{"compound": "HfSe8Ti2Zr", "space_group": "C222", "method": "DFT (r2SCAN)", "maximum first-shell Ti–neighbour separation r_max [angstrom]": 2.609}
{"compound": "tetragonal HfO3Sr", "system": "(001)-plane biaxial strain: -2.25%", "observed": "HfO3Sr (Pnma): band gap 6.1 eV (film, spectroscopic ellipsometry)", "method": "HSEsol", "calculated lowest direct bandgap [eV]": 5.659}
{"compound": "hcp La", "system": "(0001)-plane biaxial strain: -1.6%", "method": "DFT (r2SCAN)", "minimum optical phonon frequency ω_min at the Γ point (imaginary modes negative) [cm⁻¹]": 28.27}
{"compound": "ZrSiC2", "space_group": "P3m1", "system": "+1.6% biaxial strain in the (0001) plane, other dimensions held", "method": "DFT (PBEsol)", "remark": "without LO-TO splitting", "ω_max(Γ) [cm⁻¹]": 800}
{"compound": "1T-Se2Ti", "space_group": "P-3m1", "system": "(0001)-plane biaxial strain: +1.6%", "method": "DFT-LDA", "remark": "without LO-TO splitting", "ω_max(Γ) [cm⁻¹]": 295}
{"compound": "Al3InP4", "space_group": "P-43m", "method": "SevenNet-l3i5 (machine-learned potential)", "remark": "without LO-TO splitting", "ω_max(Γ) [cm⁻¹]": 392}
{"compound": "Ge2NiSi2Zr", "space_group": "C2", "method": "DFT (PBEsol)", "cell volume per atom [Å³ per atom]": 15.4}
{"compound": "ordered PtGe0.4Si0.6", "space_group": "P4/mmm", "method": "DFT (PBEsol)", "DOS within ~0.2 eV of E_F [states/eV per atom]": 0.388}
{"compound": "GeO4Zr", "space_group": "Cmmm", "system": "+3% strain along [100], no Poisson relaxation", "method": "PET-OMAD-S (machine-learned potential)", "elastic strain energy [meV per atom]": 12.47, "σ_uniaxial (tensile > 0) [GPa]": 11.52}
{"compound": "ordered Mg0.2Zn0.8O", "space_group": "R3m", "method": "DFT (PBE)", "a [angstrom]": 3.267, "c-axis lattice parameter [angstrom]": 39.90, "mass density [g/cm3]": 4.941, "mean distance to the closest neighbouring atom [angstrom]": 1.996, "minimum first-shell distance around O [angstrom]": 1.985, "maximum first-shell O–neighbour separation r_max [angstrom]": 2.007}
{"compound": "Hf3S4Se2", "space_group": "P3m1", "method": "DFT-LDA", "remark": "doubtful: it includes the strain energy of another functional's geometry", "enthalpy of formation [eV per atom]": -1.59}
{"compound": "O4PbS", "system": "ultrathin sheet, cell parameters taken from SnSO4", "method": "DFT (PBEsol)", "E_vac − E_CBM [eV]": 3.72}